Computed values

crystal  symmetry  case  experimental value  theory  remark  result
double perovskite barium indium niobate  -  -  -  r2SCAN+rVV10  -  cell volume per atom 14.2 Å³/atom
Zr5Al3N  P63/mcm  -  -  LDA  -  net magnetic moment μ 0.00 Bohr magnetons per atom
TaCuAl(111) slab  Amm2  -  -  r²SCAN  -  E_surf 2.47 J m⁻²
Ti2NbAl  Cmcm  (001) surface  -  r²SCAN  -  E_surf 2.23 J m⁻²
Ti8C5  R-3m  -  -  r²SCAN  -  compression modulus 180 GPa
MgIn2N2  R-3m  -  -  r²SCAN  -  compression modulus 115 GPa
RbHTeO3  P-1  -  -  r²SCAN  -  cell volume per atom 17.1 Å³/atom
NiGeO2  P21  -  -  r2SCAN+U  -  formation enthalpy -1.11 eV/atom
CdAlSbS(010) slab  Pca21  -  -  r2SCAN+rVV10  -  ionization potential 5.13 eV
Hg2BeTe3  Imm2  (100) surface  -  r²SCAN  -  ionization potential 5.05 eV
MnFe2Ga3  Cmmm  -  -  the RPA on formation and cohesion (on r2SCAN's orbitals)  -  cohesive energy in the random-phase approximation 3.37 eV/atom
ScTiCo2  Fm-3m  -  -  r²SCAN  -  formation enthalpy -0.34 eV/atom
YZrCo6B4  P6/mmm  -  -  r²SCAN  -  formation enthalpy -0.43 eV/atom
KNa4Cl5  R-3m  -  -  TASK  -  calculated TASK lowest direct band gap minus fundamental band gap 0.00 eV
beta-zirconium monosilicide  -  -  -  r²SCAN  -  compression modulus 150 GPa
MnCo5Al4  R-3m  -  -  r²SCAN  the magnetic order is undecided  net magnetic moment μ 0.00 Bohr magnetons per atom
molybdenum monophosphide  P-6m2  -  -  the RPA on formation and cohesion (on r2SCAN's orbitals)  -  random-phase-approximation (RPA) formation energy -0.67 eV/atom; cohesive energy in the random-phase approximation 5.51 eV/atom
monoclinic nickel diphosphide  -  -  band gap 0.73 eV (optical absorption edge at room temperature), density 4.62 g/cm³  HSE06  -  calculated minimum direct band gap 1.49 eV; density 4.55 g cm⁻³; energy relative to competing phases -101 meV/atom
Th3B2N3  Cmmm  -  -  r2SCAN+rVV10  -  density 10.96 g cm⁻³; energy relative to competing phases 22 meV/atom; E_coh 7.23 eV/atom; total density of states (TDOS) at EF 0.32 per eV per atom
Si2Se  Pmmn  -  -  rev-vdW-DF2  -  formation enthalpy -0.06 eV/atom
YPtGa  Pnma  -  -  r²SCAN  -  compression modulus 122 GPa
Hf2NiAl3  R-3m  (10-11) surface  -  r²SCAN  -  E_surf 1.94 J m⁻²
IrSb  P63/mmc  -  -  r²SCAN  -  compression modulus 178 GPa
CsMo3S3  P63/m  -  -  r²SCAN  -  formation enthalpy -0.98 eV/atom